First-principles data

- MgZnSe2 (Pmc21): LDA volume 23.4 Å³/atom
- BiAg2In (No. 6), at 8 GPa: HSE12s+SOC volume 21.1 Å³/atom
- Y4HfZrN6 (C2/m): r2SCAN volume 13.5 Å³/atom
- BaNiGe (Pnma): PBEsol volume 25.2 Å³/atom [experiment: volume = 25.03 Å³/atom (293 K, diffraction)]
- PtPdSb (No. 216): HSE06 volume 19.6 Å³/atom
- BiSc4Sb3S4 (No. 107): r²SCAN+SOC volume 23.1 Å³/atom
- Ga3In4N3As4 (No. 160): HSE06 volume 20.3 Å³/atom
- Ge3SSeTe (Cm): rev-vdW-DF2 volume 23.7 Å³/atom
- CoSc2 (No. 140): CHGNet 0.3.0 (machine-learned potential) volume 18.6 Å³/atom [experiment: volume = 19.04 Å³/atom (diffraction)]
- BaHfBi2 (R-3m), +1% biaxial strain in the (0001) plane: HSE06 volume 34.4 Å³/atom
- AgSnSb (F-43m), +1.5% uniaxial strain along [001]: r²SCAN+rVV10 volume 26.0 Å³/atom
- MgIr3 (Imm2), -2.25% biaxial strain in the (001) plane: MS-B86bl volume 13.8 Å³/atom
- Sn2MoHfS8 (No. 12), +0.75% biaxial strain in the (010) plane: PBEsol volume 22.6 Å³/atom
- AlNi2Mg (No. 123), +1.5% uniaxial strain along [110]: HSE12s volume 12.8 Å³/atom
- TaWS3Se (P3m1): rVV10 volume 20.0 Å³/atom
- ordered Mg0.2Cd0.8Se0.2S0.8 (No. 82): PBEsol volume 24.9 Å³/atom
- Ag3GeS4 (No. 121): HSE06 volume 22.6 Å³/atom
- RhLi3O4 (No. 65), -1% biaxial strain in the (010) plane: revPBE0 volume 8.9 Å³/atom
- titanium dioxide(B) (No. 12), +0.5% uniaxial strain along [010]: Buckingham (force field) volume 12.0 Å³/atom [experiment: unstrained TiO2 (P42/mnm): volume = 10.41 Å³/atom (diffraction)]
- FeMn (No. 65): r2SCAN (remark: doubtful) volume 13.5 Å³/atom
- Ag3Ni2La (No. 191): HSE06 volume 18.4 Å³/atom
- Ti2MgO4 (No. 227), +2% uniaxial strain along [001]: vdW-DF-C09 volume 10.9 Å³/atom
- CuYAs (No. 194): PBEsol volume 18.3 Å³/atom
- Pd2Nb3 (No. 139), +1.5% biaxial strain in the (001) plane: PBEsol volume 16.4 Å³/atom
- MoSeTe (P63mc): rVV10 volume 23.5 Å³/atom
- MgBaO2 (No. 152): r2SCAN volume 17.0 Å³/atom
- Cd2SnCs2Te4 (No. 12): r²SCAN+SOC volume 38.9 Å³/atom
- GaScTe3 (No. 36): HSE06+D3(BJ) volume 29.2 Å³/atom
- NbVBr6 (I4/mmm): HISS volume 35.4 Å³/atom
- Cr2MoSi (Ama2): LDA volume 12.1 Å³/atom
- SrLaAgIn (F-43m): MACE-MPA-0 (machine-learned potential) volume 30.5 Å³/atom
- GaNi2Mo (No. 123): LDA volume 11.9 Å³/atom